First-principles data

monoclinic NiAl$_{2}$ (C2/m), (100) surface plane, t$_{film}$ = 19.2 Å by r²SCAN -> work function Φ 4.5 eV
monoclinic CaFeO$_{2}$Cl (C2/m) by r²SCAN -> formation energy -2.3 eV/atom
tetragonal Mg$_{2}$ZnN$_{2}$ (I4/mmm), (100) surface plane, t$_{film}$ = 6.3 Å by PBEsol -> calculated bandgap 0.0 eV
orthorhombic NbVO$_{5}$ (Pmn2$_{1}$), Mo$_\text{Nb}$, 12.5% Mo substitution by r²SCAN -> net spin magnetisation per cell 1 Bohr magnetons
rhombohedral CaZrP$_{2}$ (R3m) by HSE06 -> near-Fermi-level density of states (DOS, window half-width ≈ 0.2 eV) 0.092 states/eV per atom
3R-MoS2 (R3m), I substituting for S (site 2 of 2), 1 in 32 by GAM -> net spin magnetisation per cell 0.999 Bohr magnetons, maximum site-projected spin moment 0.217 Bohr magnetons
monoclinic MoIr$_{5}$ (C2/m), (010) surface plane, t$_{film}$ = 5.8 Å by r²SCAN -> work function Φ 5.1 eV
tetragonal Ag$_{3}$Al (P4/mmm), Va$_\text{Ag}$ (q = 0) (site 3 of 4), supercell of 32 atoms by r²SCAN -> near-Fermi-level density of states (DOS, window half-width ≈ 0.4 eV) 0.270 states/eV per atom
monoclinic La$_{3}$Cu$_{4}$Zn$_{7}$ (C2/m), Va$_\text{Zn}$ (q = 0) (next to 3 Cu and 5 Zn), supercell of 28 atoms by PBEsol (remark: doubtful: it relaxed to a cell whose proportions differ from the given one's by over 8%) -> near-Fermi-level density of states (DOS, window half-width ≈ 0.4 eV) 0.598 states/eV per atom
cubic Pt$_{7}$Cu (Fm$\bar{3}$m), Rh$_\text{Pt}$ (next to 12 Pt), site fraction 1/28 by PBEsol -> substitution energy -0.1 eV
orthorhombic KFe$_{2}$Se$_{3}$ (Cmcm) by HSE06 -> net magnetic moment μ 0.8 μB/atom
YAgSe2 (P-421m), (001) surface, 4.3 Å film by rSCAN -> VBM depth below vacuum 6.1 eV
orthorhombic Ni$_{8}$InSn$_{2}$ (Immm), (001) surface plane, t$_{film}$ = 10.9 Å by HISS (remark: doubtful: it includes the strain energy of another functional's geometry) -> surface energy γ 1.9 J m-2
tetragonal NpAsTe (P4/nmm), (100) surface plane, t$_{film}$ = 4.1 Å by r²SCAN -> surface energy γ 0.4 J m-2
tetragonal Ca$_{3}$Cu$_{2}$O$_{4}$Br$_{2}$ (I4/mmm), Cl$_\text{Br}$, 25% Cl substitution by TM -> near-Fermi-level density of states (DOS, window half-width ≈ 0.4 eV) 0.146 states/eV per atom
orthorhombic BaAl$_{2}$O$_{4}$ (Ama2) by r²SCAN -> Hill shear modulus 43.14 GPa, Young's modulus E in the Hill approximation 111.9 GPa, ν (Hill average) 0.296, aggregate compressional wave velocity V$_{P}$ 6.045 km s⁻¹, transverse sound velocity v$_{t}$ of the polycrystalline aggregate 3.251 km s⁻¹, Θ$_{D}$ (elastic) 439.8 K; vs experimental value: BaAl2O4 (P63): Debye temperature 428 K (polycrystal, calorimetric, relaxation calorimetry)